Calculated properties

DFT-PBEsol run on Ga4Al4Sb7As (R3m) finished: density = 4.849 g/cm³, mean distance to the nearest neighbour = 2.598 Å, lattice constant a = 8.600 Å, lattice constant c = 21.07 Å, mean distance from Sb to its 4 nearest neighbours = 2.650 Å, mean distance from As to its 4 nearest neighbours = 2.527 Å
DFT (r2SCAN) run on PbGeSi6C6Sn2 (Pm) finished: density = 5.261 g/cm³, mean distance to the nearest neighbour = 1.978 Å, lattice constant a = 5.966 Å, lattice constant b = 3.212 Å, lattice constant c = 12.50 Å, β of the conventional cell = 93.05 °
DFT (LDA) run on monoclinic In3Al3Sb5P (Cm) finished: density = 4.995 g/cm³, mean distance to the nearest neighbour = 2.571 Å, lattice constant a = 7.576 Å, lattice constant b = 13.13 Å, lattice constant c = 7.548 Å, β of the conventional cell = 109.4 °
DFT-PBEsol run on Ag12AlSiSb2 (Fmm2) finished: density = 9.488 g/cm³, mean distance to the nearest neighbour = 2.844 Å, lattice constant a = 9.326 Å, lattice constant b = 11.79 Å, lattice constant c = 10.14 Å, mean distance from Si to its 12 nearest neighbours = 2.883 Å
DFT (r2SCAN) run on monoclinic Ti2ZrNbSi8 (Cm) finished: density = 4.666 g/cm³, mean distance to the nearest neighbour = 2.513 Å, lattice constant a = 7.137 Å, lattice constant b = 7.206 Å, lattice constant c = 7.207 Å, β of the conventional cell = 104.3 °
DFT-PBEsol run on Hf6FeSb2 (P-62m) finished: density = 12.68 g/cm³, mean distance to the nearest neighbour = 2.767 Å, lattice constant a = 7.671 Å, lattice constant c = 3.521 Å, mean distance from Hf to its 2 nearest neighbours = 2.745 Å; vs lab value: a = 7.672, c = 3.614 Å (polycrystal, powder XRD)
DFT-PBEsol run on rhombohedral KLiBi2O6 (R32) finished: density = 6.841 g/cm³, mean distance to the nearest neighbour = 2.154 Å, lattice constant a = 5.745 Å, lattice constant c = 14.27 Å, mean distance from Li to its 3 nearest neighbours = 2.168 Å, mean distance from K to its 3 nearest neighbours = 2.477 Å
DFT-PBEsol run on triclinic Zn5S3TeSe (P1) finished: density = 4.895 g/cm³, mean distance to the nearest neighbour = 2.364 Å, mean distance from Se to its 4 nearest neighbours = 2.443 Å, mean distance from Te to its 4 nearest neighbours = 2.586 Å